Simulation summary

LaMg$_4$Ge$_3$ (space group P4/mmm), at the lattice parameters of SrMg$_4$Ge$_3$ by SCAN => density of states within about 0.2 eV of the Fermi level 0.317 states/eV per atom
1T-VSe$_2$ by HSE06+D3(BJ) (remark: doubtful: the cells may be in different spin or electronic states, so their differences needn't come from the stated change) => density of states within about 0.2 eV of the Fermi level 0.198 states/eV per atom, spin polarisation near the Fermi level 77.22 %, largest spin moment on one atom 1.282 μB
TaNb5Ir2 (space group I4/mmm) by PBEsol+SOC => density of states within about 0.2 eV of the Fermi level 0.839 states/eV per atom
Mg$_2$Si (space group P-62m) by optB88-vdW => density of states within about 0.2 eV of the Fermi level 0.231 states/eV per atom
SrMg$_3$Cu$_2$ (space group P6/mmm) by TPSS => density of states within about 0.2 eV of the Fermi level 0.563 states/eV per atom
rock-salt ScS (space group Fm-3m), -0.75% uniaxial strain along [001] by M06-SX => density of states within about 0.2 eV of the Fermi level 0.375 states/eV per atom, mean Fermi velocity 10.61 10⁵ m/s, energy relative to the unstrained cell 1.333 meV/atom, uniaxial stress, positive in tension -2.325 GPa
WGeSi (space group P4/mmm) by LDA => density of states within about 0.2 eV of the Fermi level 0.193 states/eV per atom
Cd₂SnSiSb₄ (space group #121) by SG4 => density of states within about 0.2 eV of the Fermi level 0.144 states/eV per atom
IrCu$_7$ (space group Fm-3m) by PBEsol => density of states within about 0.2 eV of the Fermi level 0.472 states/eV per atom, shear modulus (Hill average) 62.23 GPa, Young's modulus (Hill average) 168.6 GPa, elastic constant C11 232.6 GPa, elastic constant C12 172.9 GPa, elastic constant C44 101.4 GPa
PbBeSnTe3 (space group Imm2) by r2SCAN (remark: doubtful: it relaxed to a cell whose proportions differ from the given one's by over 8%) => density of states within about 0.2 eV of the Fermi level 0.042 states/eV per atom
MgScTiCSn (space group Pmmm), +2.25% axial strain in the [010] direction by r2SCAN+rVV10 => density of states within about 0.2 eV of the Fermi level 0.555 states/eV per atom, energy relative to the unstrained cell 4.718 meV/atom, uniaxial stress, positive in tension 3.849 GPa
Pd4Ni (space group I4/mmm) by r2SCAN-L => density of states within about 0.2 eV of the Fermi level 1.264 states/eV per atom, spin polarisation near the Fermi level -46.09 %, largest spin moment on one atom 0.950 μB
BaMgCu2P2 (space group P-3m1) by BEEF-vdW => density of states within about 0.2 eV of the Fermi level 0.075 states/eV per atom
AuCu4 (space group I4/m) by r2SCAN => density of states within about 0.2 eV of the Fermi level 0.282 states/eV per atom
PdAuIn$_2$ (space group P-3m1) by HSE06 => density of states within about 0.2 eV of the Fermi level 0.389 states/eV per atom, mean Fermi velocity 9.708 10⁵ m/s
ZrAuCuIn (space group F-43m), at the lattice parameters of ZrIrCuIn by LDA+SOC => density of states within about 0.2 eV of the Fermi level 0.339 states/eV per atom, mean Fermi velocity 6.539 10⁵ m/s
NbWSSe$_3$ (space group P3m1), P = 8 GPa by r2SCAN+D3(BJ) => density of states within about 0.2 eV of the Fermi level 0.435 states/eV per atom
Cu$_3$Ag (space group Cmmm) by r2SCAN+SOC => density of states within about 0.2 eV of the Fermi level 0.283 states/eV per atom, mean Fermi velocity 10.24 10⁵ m/s
HfSnS2Te2 (space group P3m1) by r2SCAN+D3(BJ) => density of states within about 0.2 eV of the Fermi level 0.182 states/eV per atom
V$_2$CAl (space group R-3m), at the lattice parameters of V$_2$CSn by SG4 => density of states within about 0.2 eV of the Fermi level 0.908 states/eV per atom, mean Fermi velocity 2.354 10⁵ m/s
MoRh2Zn (space group P4/mmm) by HSE12+SOC => density of states within about 0.2 eV of the Fermi level 0.413 states/eV per atom, mean Fermi velocity 7.362 10⁵ m/s
Ta2NbW5 (space group Pmm2) by PBEsol => density of states within about 0.2 eV of the Fermi level 0.796 states/eV per atom, shear modulus (Hill average) 92.72 GPa, Young's modulus (Hill average) 249.4 GPa, Poisson's ratio (Hill average) 0.345, longitudinal speed of sound in a polycrystal 4.777 km/s, transverse speed of sound in a polycrystal 2.324 km/s
YNi$_2$B$_2$C (space group I4/mmm), +1.2% biaxial strain parallel to (100) by PBEsol => density of states within about 0.2 eV of the Fermi level 0.508 states/eV per atom, Drude plasma energy (mean over directions) 4.579 eV, resistivity times mean free path, ρλ (mean over directions) 9.782 10⁻¹⁶ Ω m², energy relative to the unstrained cell 2.575 meV/atom, mean in-plane stress, positive in tension 3.178 GPa; vs experiment: unstrained YNi2B2C (I4/mmm): plasma energy 4.25 eV (reflectance and EELS)
CuPd$_2$Sn (space group Fm-3m) by MS2 => density of states within about 0.2 eV of the Fermi level 0.376 states/eV per atom, mean Fermi velocity 9.383 10⁵ m/s